{"formula": "delafossite silver indium oxide", "sg": "R-3m", "xc": "PBE0", "ΔE_f [eV per atom]": -1.09}
{"formula": "EuRu4Sb12", "sg": "Im-3", "xc": "r²SCAN+D3", "net magnetic moment μ [μ_B/atom]": 0.38, "measured": "saturation moment per atom = 0.365 μB (filled skutterudite, polycrystal, 2.1 K, saturated above 1 T)"}
{"formula": "NaSc(SeO3)2", "sg": "Pnma", "xc": "HSE", "calculated minimum direct band gap [eV]": 5.53, "measured": "optical gap = 5.5 eV (298 K, UV-vis diffuse reflectance)"}
{"formula": "AlB2-type lutetium diboride", "sg": "P6/mmm", "xc": "vdW-DF3-opt2", "atomic volume [Å³ per atom]": 11.0, "measured": "volume = 11.26 Å³/atom (diffraction)"}
{"formula": "YNi2B2C", "sg": "I4/mmm", "xc": "r²SCAN+rVV10", "atomic volume [Å³ per atom]": 10.7}
{"formula": "cubic perovskite potassium nickel trifluoride", "xc": "HSE06+D3", "single-crystal elastic constant C33 [GPa]": 168, "single-crystal elastic constant C44 [GPa]": 39.1, "single-crystal elastic constant C66 [GPa]": 39.1}
{"formula": "YCd4O(BO3)3", "sg": "Cm", "xc": "BLYP", "atomic volume [Å³ per atom]": 12.8, "measured": "volume = 11.94 Å³/atom (293 K, diffraction)"}
{"formula": "Ba3Ho2P4S16", "sg": "Pbcn", "xc": "PBE0", "lattice parameter along the a axis [angstrom]": 19.299, "unit-cell parameter b [angstrom]": 10.370, "cell length c [angstrom]": 12.694, "measured": "a = 19.088, b = 10.248, c = 12.565 Å (293 K, diffraction, on the paper's own axes)"}
{"formula": "rock-salt RbF", "sg": "Fm-3m", "xc": "PBE0", "shear modulus (isotropic average) [GPa]": 13.9, "polycrystalline Young's modulus E [GPa]": 35.6, "polycrystalline Poisson's ratio ν": 0.281, "single-crystal elastic constant C11 [GPa]": 54.0, "single-crystal elastic constant C12 [GPa]": 13.7, "single-crystal elastic constant C13 [GPa]": 13.7, "measured": "shear modulus = 13 GPa (rocksalt), Young's modulus = 33.35 GPa (NaCl structure, polycrystal, 298 K, Voigt-Reuss-Hill average of single-crystal constants, from single-crystal elastic constants), Poisson's ratio = 0.299 (rock salt, 295 K, Hill average of single-crystal constants, ultrasonic pulse), C11 = 55.2 GPa (NaCl type, single crystal, 298 K), C12 = 14 GPa (295 K)"}
{"formula": "thorium oxytelluride (ThOTe)", "sg": "P4/nmm", "xc": "vdW-DF2", "remark": "it relaxed far from the starting structure", "ΔE_f [eV per atom]": -2.83}
{"formula": "perovskite KCoF3", "sg": "Pm-3m", "xc": "revPBE+D3", "remark": "without LO-TO splitting", "highest-frequency Γ mode without LO–TO splitting [cm⁻¹]": 381, "measured": "highest zone-centre phonon = 422.9 cm⁻¹ (infrared reflectivity fit)"}
{"formula": "rock salt potassium iodide", "xc": "MS2", "atomic volume [Å³ per atom]": 44.5, "measured": "volume = 43.78 Å³/atom (diffraction)"}
{"formula": "AuBe5-type ZrNi5", "sg": "F-43m", "xc": "revTPSS", "atomic volume [Å³ per atom]": 12.0}
{"formula": "AgBiP2S6", "sg": "P-1", "xc": "B3LYP", "remark": "it relaxed far from the starting structure", "atomic volume [Å³ per atom]": 40.2, "measured": "volume = 21.67 Å³/atom (293 K, diffraction)"}
{"formula": "GdFeO3", "sg": "Pnma", "xc": "vdW-DF2", "atomic volume [Å³ per atom]": 12.5, "measured": "volume = 11.50 Å³/atom (diffraction)"}
{"formula": "PrFe4P12", "sg": "Im-3", "xc": "AM05", "ΔE_f [eV per atom]": -0.73}
{"formula": "rock salt thorium monocarbide", "sg": "Fm-3m", "xc": "HSEsol", "ΔE_f [eV per atom]": -0.36, "measured": "formation enthalpy = -29.6 kcal/mol (298.15 K, combustion calorimetry)"}
{"formula": "rock salt titanium nitride", "sg": "Fm-3m", "xc": "HSE06+D3", "atomic volume [Å³ per atom]": 9.0, "measured": "volume = 9.51 Å³/atom (diffraction)"}
{"formula": "holmium orthovanadate (HoVO4)", "sg": "I41/amd", "xc": "r²SCAN0", "remark": "4f levels left out", "calculated minimum direct band gap [eV]": 5.68, "measured": "band gap = 3.79 eV (optical absorption)"}
{"formula": "Rh", "sg": "Fm-3m", "xc": "AM05", "bulk modulus [GPa]": 299, "measured": "bulk modulus = 267 GPa (fcc, 300 K)"}
{"formula": "LiCu3TiS4", "sg": "P-43m", "xc": "revPBE", "lattice parameter along the a axis [angstrom]": 5.576, "measured": "a = 5.506 Å (single crystal, 293 K, single-crystal X-ray diffraction)"}
{"formula": "quartz-type gallium arsenate", "xc": "r²SCAN+rVV10, Reuss's bound, as under hydrostatic pressure", "bulk modulus [GPa]": 39}
{"formula": "Ag", "sg": "Fm-3m", "xc": "vdW-DF-cx", "longitudinal wave velocity v_l [km s⁻¹]": 3.90, "transverse acoustic velocity [km s⁻¹]": 1.80, "Debye characteristic temperature [K]": 232, "measured": "longitudinal speed of sound = 3704 m/s (293 K), transverse speed of sound = 1590 m/s (from measured elastic properties), Debye temperature = 215 K (fcc)"}
{"formula": "terbium tetraboride (TbB4)", "sg": "P4/mbm", "xc": "PBE+D3", "atomic volume [Å³ per atom]": 10.0, "measured": "volume = 10.22 Å³/atom (diffraction)"}
{"formula": "uranium tetraboride (UB4)", "sg": "P4/mbm", "xc": "PET-OMATPES (a learned potential that was trained on r²SCAN), at its own relaxed structure and not DFT's", "atomic volume [Å³ per atom]": 10.0, "measured": "volume = 9.96 Å³/atom (diffraction)"}
{"formula": "diaspore (aluminum oxyhydroxide)", "xc": "r²SCAN+rVV10", "cohesive energy E_coh [eV per atom]": 5.49}
{"formula": "CsCl-type cesium iodide", "sg": "Pm-3m", "xc": "r²SCAN+rVV10", "shear modulus (isotropic average) [GPa]": 9.14, "polycrystalline Young's modulus E [GPa]": 22.7, "polycrystalline Poisson's ratio ν": 0.239, "single-crystal elastic constant C11 [GPa]": 26.9, "single-crystal elastic constant C12 [GPa]": 8.3, "single-crystal elastic constant C13 [GPa]": 8.3, "measured": "shear modulus = 7.3 GPa (CsCl type), Young's modulus = 18 GPa, Poisson's ratio = 0.26 (CsCl type), C11 = 24.5 GPa (CsCl structure, single crystal, 298 K, adiabatic, ultrasonic), C12 = 6.61 GPa (CsCl type, single crystal, 298 K, adiabatic)"}
{"formula": "T′-neodymium cuprate", "sg": "I4/mmm", "xc": "vdW-DF-cx", "remark": "the same as without the splitting, since it is a metal in vdW-DF-cx", "highest zone-center phonon frequency with LO-TO splitting [cm⁻¹]": 511}
{"formula": "perovskite potassium zinc fluoride", "xc": "HSE", "lattice parameter along the a axis [angstrom]": 4.079, "measured": "a = 4.055 Å"}
{"formula": "Lu5Si3", "sg": "P63/mcm", "xc": "revPBE", "lattice parameter along the a axis [angstrom]": 8.264, "cell length c [angstrom]": 6.202, "measured": "a = 8.241 Å (Mn5Si3 type)"}
{"formula": "FeGa3", "sg": "P42/mnm", "xc": "vdW-DF3-opt2", "ΔE_f [eV per atom]": -0.23, "measured": "formation enthalpy = -99.2 kJ/mol, or -0.257 eV/atom (powder, 298 K, direct synthesis calorimetry)"}
{"formula": "Cs2MgSn3Se8", "sg": "P212121", "xc": "vdW-DF2", "lattice parameter along the a axis [angstrom]": 8.161, "unit-cell parameter b [angstrom]": 13.253, "cell length c [angstrom]": 19.326, "measured": "a = 7.905, b = 12.766, c = 18.474 Å (293 K, diffraction, on the paper's own axes)"}